DFT results

TiMnO4 (space group P2_1/c), P_{O} (next to 1 Mn and 2 Ti), 1-in-24 replacement | DD-RSH-CAM | calculated widest gap near the Fermi level: 3.071 eV | calculated gap between filled and empty levels: 3.071 eV | net spin moment of the cell: 1 μB | largest spin moment on one atom: 3.598 μB
Be2SnSiAs4 (space group I-4) | GGA-PBEsol | energy of formation: -0.17 eV per atom
Y4P3Bi (space group Pm-3m) | PET-OMat-S (machine-learned potential) | energy of formation: -1.33 eV per atom
gallium(II) sulfide (space group Pnnm), (1 0 0)-oriented surface, t_film = 10.4 Å | HSE06 | ionization potential: 6.09 eV [experiment: GaS (P63/mmc): ionisation energy = 6.5 eV]
CaH2O2-II, V_{O} (q = 0) (5-fold site), periodic cell with 40 atoms | HSE06 | mean outward shift of the defect site's first shell of neighbours: -1.073 Å | largest shift of a host atom: 1.074 Å
alpha-diplatinum silicide | HSEsol | density of states within about 0.4 eV of the Fermi level: 0.216 states/eV per atom
Sc2IrPt (space group P4/mmm), (1 1 0)-oriented surface, t_film = 4.5 Å | HSE06 | calculated band gap: 0.00 eV
SnGeTe3 (space group P-31m), sheet, 1 layer | r2SCAN+rVV10 | energy of formation: -0.07 eV per atom
Cu2SiSe2S (space group Cmc21) | GGA-PBEsol | hole mass (harmonic mean over directions): 0.618 m_e | energy of mixing from Cu2SiS3 and Cu2SiSe3 in the Cmc21 structure: 10.79 meV/atom
Pb3SnSe3Te (space group P4mm), (1 1 0)-oriented surface, t_film = 12.6 Å | WC | calculated smallest direct gap: 0.546 eV
CaZn3Al (space group I4mm), (1 0 0)-oriented surface, t_film = 10.4 Å | HSEsol | density of states within about 0.2 eV of the Fermi level: 0.397 states/eV per atom
ZrNi3Ge2 (space group P6_3/mmc), (10-10)-oriented surface, t_film = 10.3 Å | GGA-PBEsol | work function: 4.71 eV
digallium pentatelluride (space group C2/m) | BEEF-vdW | volume: 35.0 Å³ per atom
VTi3C3N (space group R3m), Vac_{C} (q = 0) (site 1 of 3), 32-atom simulation cell, with respect to the elemental phases | HSE06 (remark: doubtful: it includes the strain energy of another functional's geometry) | defect formation energy: 1.27 eV
BaUO4 (space group Pbcm) | HSE06 | lattice constant a: 5.756 Å | lattice constant b: 8.154 Å | lattice constant c: 8.239 Å [experiment: a = 5.76, b = 8.14, c = 8.23 Å (on the paper's own axes)]
B2 RhIn, Cr_{Rh}, 1-in-16 replacement | GGA-PBEsol | substitution energy: 1.77 eV